compound; symmetry; case; theory; remark; result; measured
InGaAs₂; P3m1; neutral Ga on the As site (Ga_As) (next to 1 Ga and 3 In), vs. pure elements, 32 atoms/cell; MACE-MPA-0+D3(BJ) (machine-learned potential); -; formation energy 1.22 eV; -
rutile HfO₂; P4₂/mnm; (100) face, 12.0 Å thick; DFT (PBE); -; electron affinity 3.54 eV; HfO2 (phase not stated): electron affinity = 2.7 eV
NbMoS₄; C2/m; ultrathin sheet, 1L; PBE+D3(BJ); -; density of states within about 0.2 eV of the Fermi level 0.496 states/eV per atom; -
Zn₂SeTe; P3m1; (112̄0) face, 8.3 Å thick; RPBE; -; electron affinity 3.43 eV; -
Ga5P3AsSb; Cm; neutral P vacancy (site 2 of 3), 30-atom cell; DFT-LDA; doubtful; "net spin moment of the cell 0.000 μB; largest spin moment on one atom 0.000 μB"; -
3C-Ag; -; (111) face, 11.7 Å thick; DFT (PBEsol); -; density of states within about 0.2 eV of the Fermi level 0.276 states/eV per atom; -
NbAs₂; C2/m; (100) face, 4.0 Å thick; DFT-LDA; -; work function 5.19 eV; -
Rb₂TeBr₅Cl; I4mm; -; DFT-LDA; doubtful: the cell and its end members may not have kept one structure; energy of mixing from Rb2TeCl6 and Rb2TeBr6 in the Fm-3m structure 3.176 meV/atom; -
wurtzite MgS; P6₃mc; neutral Mg self-interstitial (Mgᵢ), 36-atom supercell at +1.6% equibiaxial strain parallel to (0001), S-rich growth conditions; MACE-MPA-0 (machine-learned potential); -; formation energy 4.51 eV; -
WVS₄; C2/m; ultrathin sheet, number of layers: 2; PBE+D3(BJ); -; density of states within about 0.2 eV of the Fermi level 0.499 states/eV per atom; -
HfTi2; C2/m; (110) surface, 8.8 Å film; DFT-LDA; -; work function 3.77 eV; -
InGaSe₂; Cm; ultrathin sheet, number of layers: 2; PBE+D3(BJ); -; cleavage energy 0.31 J/m2; -
Be₃B₂O₆; P4₂/mnm; -; MACE-MPA-0 (machine-learned potential); -; "shear modulus (Hill average) 108.4 GPa; Young's modulus (Hill average) 274.2 GPa; highest zone-centre vibration of the computed cell 1188 cm⁻¹; Poisson's ratio (Hill average) 0.264; longitudinal speed of sound in a polycrystal 10.44 km/s; transverse speed of sound in a polycrystal 5.906 km/s"; -
4H-PbI₂; P6₃mc; -; r²SCAN+rVV10; -; volume 42.4 Å³/atom; volume = 41.84 Å³/atom (diffraction)
Cr₂I₂ClBr₃; -; ultrathin sheet; r2SCAN meta-GGA; doubtful; ionization energy 6.75 eV; -
FeSi-type RuGe; -; (001) face, 7.2 Å thick; MACE-MPA-0 (machine-learned potential); -; surface energy 1.64 J/m2; -
Pb₄SnS₂Te₃; R3̄m; (112̄0) face, 6.6 Å thick; r2SCAN meta-GGA; -; calculated band gap 0.00 eV; -
MgSn₂O₃; Cmme; ultrathin sheet, number of layers: 2; PBE+D3(BJ); -; cleavage energy 0.38 J/m2; -
Pt₂Ni₃; -; (100)-oriented slab, t_film ≈ 8 Å, surface ∥ parent {211}_cubic, outermost Pt → Au; DFT (PBEsol); -; "density of states within about 0.2 eV of the Fermi level 1.612 states/eV per atom; spin polarisation near the Fermi level -75.11 %; largest spin moment on one atom 0.810 μB"; -
Ga2TeSe; Cm; -; PET-OMAD-S (machine-learned potential); doubtful: it includes the strain energy of another functional's geometry; formation energy -0.41 eV/atom; -
BiSb₃S₃Te₃; -; Mg atom occupying a Sb lattice site (Mg_Sb) (site 2 of 3) in a sheet, substitution level 1/6; DFT (PBEsol); -; "calculated widest gap near the Fermi level 0.620 eV; calculated gap between filled and empty levels 0.000 eV"; -
rutile CrO₂; P4₂/mnm; (100) face, 4.4 Å thick; DFT (PBEsol); -; work function 5.76 eV; -
CaCd₂P₂; P3̄m1; -; r2SCAN meta-GGA; -; calculated band gap 1.34 eV; band gap = 1.58 eV (powder, photoluminescence)
HfZrC₂; R3̄m; (101̄0) face, 3.8 Å thick; r2SCAN meta-GGA; -; surface energy 2.90 J/m2; -